DFT results

* Nb2W3S5Se5 (Cm, #8): r2SCAN+SOC DOS within ~0.4 eV of EF 0.300 states/eV per atom
* Au2AsPO8 (C2, #5), +1% biaxial strain in the (001) plane: SevenNet-l3i5 (machine-learned potential) energy relative to the unstrained structure 0.444 meV/atom, mean in-plane stress (negative in compression) 0.446 GPa
* ordered AlAs0.5Sb0.5 (R3m, #160): PET-OMat-S+D3(BJ) (machine-learned potential) bulk modulus B 61 GPa
* GaVCGe (P3m1, #156): PBE average volume per atom 16 A^3/atom
* intermetallic Pt2CoNi (I-4m2, #119), on the lattice of Fe2CoNi: PBE DOS within ~0.2 eV of EF 1.265 states/eV per atom, mean carrier speed at the Fermi energy 2.912 10⁵ m/s, spin polarization near the Fermi level -9.74 %, maximum site-projected spin moment 1.409 μ_B
* ferruccite (NaBF4) (Cmcm): AM05 (remark: doubtful: it includes the strain energy of another functional's geometry) ΔHf -3.0 eV/atom [experiment: formation enthalpy = -1774 kJ/mol (single crystal, 298 K)]
* orthorhombic ditungsten carbide: PET-OMAD-S (machine-learned potential) G_Hill 132.8 GPa, isotropic Young's modulus in the Voigt–Reuss–Hill (VRH) scheme 351.1 GPa, Poisson's ratio from the Hill-averaged bulk and shear moduli 0.322, aggregate compressional wave velocity VP 5.449 km s⁻¹, transverse sound velocity vt of the polycrystalline aggregate 2.792 km s⁻¹, elastic Debye temperature θD 402.9 K [experiment: W2C (P-31m): Poisson's ratio = 0.286 (polycrystal); W2C (phase not stated): Debye temperature = 330 K; W2C (β): Young's modulus = 420 GPa]
* ordered MoSe0.5Te1.5 (P3m1, #156), +1.6% uniaxial strain along [0001]: GW (G0W0@PBEsol) theoretical direct band gap 1.143 eV
* copper(II) sulfide (P42/mmc, #131), +3% biaxial strain in the (001) plane, other dimensions held: PBEsol (remark: doubtful) mean in-plane stress (negative in compression) 4.393 GPa
* ordered In0.25Ga0.25Al0.5P0.75As0.25 (Amm2, #38), Amm2 order with 100% unlike pairs: PET-MAD-S 1.6 (machine-learned potential) ΔHf -0.6 eV/atom
* AuAg3 (Cmmm): EAM (force field) average volume per atom 17 A^3/atom
* Pb2Ge3C5 (C2, #5): MACE-MPA-0 (machine-learned potential) G_Hill 72.52 GPa, isotropic Young's modulus in the Voigt–Reuss–Hill (VRH) scheme 192.0 GPa
* ordered GaAs0.8Sb0.2 (R3m, #160), -3% biaxial strain in the (10-10) plane: MACE-MPA-0 (machine-learned potential) energy relative to the unstrained structure 16.17 meV/atom, mean in-plane stress (negative in compression) -3.609 GPa
* ordered Co2Hf0.5Zr0.5Si2 (Cmmm, #65): PBE longest Zr bond length in the first coordination shell 3.056 Å
* SrCuSb (strontium copper antimonide) (P63/mmc, #194), +3% biaxial strain in the (0001) plane: PBEsol DOS within ~0.2 eV of EF 0.035 states/eV per atom, energy relative to the unstrained structure 18.20 meV/atom
* ordered Cd0.75Zn0.25Se (P3m1, #156), -1.5% biaxial strain in the (0001) plane: MACE-MPA-0 (machine-learned potential) average volume per atom 28 A^3/atom
* rock-salt lanthanum monosulfide (Fm-3m, #225): PBE+D3(BJ) bulk modulus B 88 GPa [experiment: bulk modulus = 89 GPa]
* Na3ClI2 (P-3m1, #164): PBE+D3 electron effective mass m* 0.33 mₑ
* SnSiGe2 (P3m1), +1.6% biaxial strain in the (0001) plane: PET-OMat-S (machine-learned potential) energy relative to the unstrained structure 4.754 meV/atom, mean in-plane stress (negative in compression) 1.841 GPa
* ThGeO4 (I41/amd), -3% uniaxial strain along [100]: r2SCAN energy relative to the unstrained structure 10.96 meV/atom, uniaxial stress (+ tensile, − compressive) -8.302 GPa
* wurtzite AlN (P63mc): PBE harmonic mean of the directional hole effective masses 0.674 mₑ
* zirconium nitride (P63/mmc, #194): PET-MAD-S 1.6 (machine-learned potential) G_Hill 166.0 GPa, isotropic Young's modulus in the Voigt–Reuss–Hill (VRH) scheme 405.3 GPa, C11 475.6 GPa, C12 112.0 GPa, C13 120.0 GPa, C33 524.0 GPa [experiment: ZrN (Fm-3m): shear modulus = 160 GPa; ZrN (fcc, Fm-3m): Young's modulus = 510 GPa]
* Al2O3 (Pna21), +2.4% biaxial strain in the (010) plane, other dimensions held: PBE electron effective mass m* 0.35 mₑ
* fcc gold: revTPSS average volume per atom 17 A^3/atom [experiment: volume = 16.96 Å³/atom (diffraction)]
* gamma-CuBr (F-43m), -1% biaxial strain in the (111) plane: PBEsol electron effective mass m* 0.11 mₑ [experiment: unstrained CuBr (F-43m): electron mass = 0.28 m_e (from exciton shifts and reduced mass 0.23, exciton band shift ratio)]
* stishovite (silica), +3% uniaxial strain along [100], other dimensions held: PBEsol (remark: without LO-TO splitting) maximum zone-center phonon frequency (no LO-TO splitting) 888 cm^-1 [experiment: unstrained SiO2 (rutile (stishovite), P42/mnm): highest zone-centre phonon = 967 cm⁻¹ (Raman scattering)]
* ordered PbAl0.25Ga0.75SiH (P3m1, #156): r2SCAN (remark: doubtful: it includes the strain energy of another functional's geometry) ΔHf 0.3 eV/atom
* L12 scandium trialuminide, on the lattice of ScGa3: PBEsol (remark: doubtful) mean carrier speed at the Fermi energy 7.538 10⁵ m/s
* BaSrZr2O6 (Amm2), started as Amm2: PBE average ε∞ 4.723, directionally averaged long-wavelength refractive index 2.173
* Co3Ni2Si10 (cobalt nickel silicide) (C2/m, #12), -3% biaxial strain in the (001) plane: PET-OMat-S (machine-learned potential) energy relative to the unstrained structure 16.60 meV/atom, mean in-plane stress (negative in compression) -7.405 GPa
* MgPbZn2Te4 (P-4m2): r2SCAN ΔHf -0.6 eV/atom
* ordered W0.25Mo0.75S2 (Imm2, #44), +0.8% biaxial strain in the (010) plane: vdW-DF-cx (remark: doubtful) electron effective mass m* 0.61 mₑ